Simulation summary

When Be2Pb2As3P (R3m) is calculated with PW91 (remark: doubtful: it includes the strain energy of another functional's geometry), the formation energy is 0.1 eV/atom.
When the strontium calcium tantalum oxide Sr2CaTa3O9 (Cmmm) is calculated with DFT (LDA), the calculated density is 7.907 g/cc, the average nearest-neighbor distance is 2.153 Å, the unit cell dimension a is 5.641 Å, the cell length b is 16.90 Å, the unit cell dimension c is 3.974 Å and the mean distance d_avg of the 6 nearest atoms from the Ta site is 1.991 Å.
When Cs1 Sb2 Se4 (P-1) (+1% biaxial strain in the (001) plane) is calculated with MACE-MPA-0+D3(BJ) (machine-learned potential), the strain energy per atom is 0.610 meV/atom and the mean in-plane stress σ∥ (positive = tensile) is 0.311 GPa.
We ran DFT-PBEsol on intermetallic PtCuAl2 (P3m1) (remark: without LO-TO splitting) and found that its top zone-centre optical mode is 365 cm^-1.
We ran DFT-PBEsol on Al3GaP4 (P-43m) and found that its atomic volume is 20 Å³ per atom.
When beta-BiI (C2/m) (started as C2/m (form 1)) is calculated with PBE+D3(BJ), the theoretical electronic band gap is 0.6 eV. When it is measured, the band gap is 0.12 eV (at 316 K, by angle-resolved photoemission, on a single crystal).
When intermetallic RhNi2Cu (Cmmm) is calculated with DFT-PBEsol (remark: doubtful), the net magnetic moment μ is 0.1 μ_B/atom.
We ran DFT-PBEsol on As2 Fe1 O6 Ru1 (R3m) (remark: doubtful) and found that its formation energy is -1.0 eV/atom.
When CuAu-ordered GaAlN2 (P-4m2) (-1.5% uniaxial strain along [001]) is calculated with DFT-PBE, the average lateral strain is 0.522 %.
When intermetallic FeZn (Pm-3m) is calculated with optB88-vdW, the net magnetic moment μ is 1.0 μ_B/atom.
When KNbO3 (Pm-3m) is calculated with DFT-PBE (remark: without LO-TO splitting), the top zone-centre optical mode is 466 cm^-1. When it is measured, the highest zone-centre phonon is 826 cm⁻¹ (cubic, 710 K, LO3 mode, IR reflectance).
We ran PBE+D3(BJ) on the hafnium platinum selenide HfPtSe4 (P2/m) (-1% biaxial strain in the (100) plane) and found that its longest Hf–X distance (X = first-shell neighbor) is 2.661 Å and its (100) out-of-plane strain is 0.876 %.
When Mo1 S1 Te1 (R3m) is calculated with r2SCAN+rVV10 (remark: doubtful: it includes the strain energy of another functional's geometry), the formation energy is -0.6 eV/atom.
We ran DFT-PBE on ordered AlAs0.75Sb0.25 (R3m) (-2% biaxial strain in the (0001) plane) and found that its lowest zone-center optical phonon frequency (negative if imaginary) is 46.99 cm^-1.
When ordered Sn0.25Si0.75 (P3m1) (+1.6% uniaxial strain along [11-20]) is calculated with DFT (LDA), the lowest zone-center optical phonon frequency (negative if imaginary) is 63.21 cm^-1.
We ran DFT-PBEsol on GaAl3N4 (Pm) (+2% biaxial strain in the (010) plane, other dimensions held) and found that its average nearest-neighbor distance is 1.921 Å, its min. N–1NN distance is 1.910 Å and its longest N–X distance (X = first-shell neighbor) is 1.989 Å.
We ran PET-OMAD-S+D3(BJ) (machine-learned potential) on Bi2 Cd3 Cl8 S2 (C2/m) and found that its lowest zone-center optical phonon frequency (negative if imaginary) is 20.33 cm^-1.
We ran DFT-PBE on intermetallic Ta3Ru2 (P4/mmm) (at 3 GPa) and found that its theoretical electronic band gap is 0.0 eV.
When Co2PBr (P-6m2) (-1.5% biaxial strain in the (0001) plane, other dimensions held) is calculated with DFT-PBE (remark: doubtful), the average DOS within approximately ±0.2 eV of the Fermi level is 0.439 states/eV per atom.
When the scandium aluminum bismuth oxide Sc2AlBiO6 (R3) (R3 order with 38% unlike pairs) is calculated with MACE-MPA-0+D3(BJ) (machine-learned potential), the total energy with respect to the R3 configuration with 100% unlike-atom pairs is -14.72 meV/atom.
When Mg1 Pb1 Se1 Te1 (R3m) is calculated with DFT-PBE, the elastic stiffness coefficient c13 is 32.14 GPa, the elastic stiffness coefficient c33 is 70.43 GPa, the elastic stiffness coefficient c44 is 27.22 GPa, the Poisson's ratio (Voigt–Reuss–Hill average) is 0.281, the polycrystalline longitudinal sound velocity is 3.444 km/s and the polycrystalline transverse sound velocity is 1.901 km/s.
When Nb1 S3 Te1 W1 (P3m1) is calculated with r2SCAN+rVV10 (remark: doubtful: it includes the strain energy of another functional's geometry), the formation energy is -0.8 eV/atom.
We ran DFT-PBE on Ge2 Pb1 Si1 (P-4m2) and found that its formation energy is 0.2 eV/atom.
When Sc2MnS4 (Fd-3m) (+1.6% uniaxial strain along [001], other dimensions held) is calculated with DFT-PBE, the largest on-site spin moment is 4.097 μB, the strain energy per atom is 1.569 meV/atom and the uniaxial stress (tension positive) is 1.534 GPa. Measurements on unstrained Sc2MnS4 (cubic spinel, Fd-3m) find an ordered moment of 5.27 μB (single crystal, for Mn, 1.38 K, single-crystal neutron diffraction refinement).
When intermetallic FeCoMnNi (Pmmm) is calculated with DFT-PBEsol, the calculated density is 9.145 g/cc, the average nearest-neighbor distance is 2.442 Å, the unit cell dimension a is 3.452 Å, the cell length b is 3.454 Å, the unit cell dimension c is 3.478 Å and the mean distance d_avg of the 12 nearest atoms from the Mn site is 2.448 Å.
We ran SevenNet-l3i5 (machine-learned potential) on intermetallic Fe2RuCd (Fm-3m) and found that its atomic volume is 15 Å³ per atom.
When Hf1 S2 Te2 W1 (P-6m2) (+1% biaxial strain in the (0001) plane) is calculated with MS2, the theoretical electronic band gap is 0.0 eV.
When the cesium platinum carbide Cs2PtC2 (P-3m1) (-2.25% biaxial strain in the (10-10) plane, other dimensions held) is calculated with GLLB-SC (remark: doubtful), the mh* (harmonic average over directions) is 0.480 m₀.
We ran PBE+U on AgMnNiF6 (P42nm) and found that its unit cell dimension a is 4.917 Å and its unit cell dimension c is 9.941 Å.
When intermetallic MnPdPtNi9 (P4mm) is calculated with MACE-MPA-0 (machine-learned potential), the formation energy is 0.0 eV/atom.
When ordered Pd2Ge0.75Si0.25 (P-6m2) is calculated with DFT (LDA) (remark: doubtful: it includes the strain energy of another functional's geometry), the formation energy is -0.5 eV/atom.
When intermetallic RuCo5 (Amm2) (+3% biaxial strain in the (100) plane) is calculated with DFT-PBEsol, the atomic volume is 11 Å³ per atom.